Computed values

formula; space group; lab value; functional; mean atomic volume [Å³/atom]
scheelite ScVO4; -; ScVO4 (I41/amd): volume 11.79 Å³/atom (296 K, diffraction); r2SCAN+rVV10; 10.3
Pt4Sn; I4/m; -; r2SCAN meta-GGA; 16.2
Ca2PaN3; C2/m; -; r2SCAN meta-GGA; 15.4
Ti25Pd27Sn26; R3; -; r2SCAN meta-GGA; 19.6
Mg6Ga2As2Se5; R-3m; -; r2SCAN+rVV10; 20.5
NaTaO2; P63/mmc; -; r2SCAN meta-GGA; 10.8
Sc4Rh3Sn; Amm2; -; r2SCAN meta-GGA; 18.5
RhTi3Se6; R-3; -; r2SCAN meta-GGA; 20.3
K2C2O4·H2O; C2/c; -; r2SCAN meta-GGA; 12.7
Co4Ni5Pt9; Cmmm; -; r2SCAN meta-GGA; 13.2
Mg3Pd6Ga2Bi; I4/mmm; -; r2SCAN meta-GGA; 16.6
Mg5TeSe3S; R3m; -; HSE06+D3; 19.8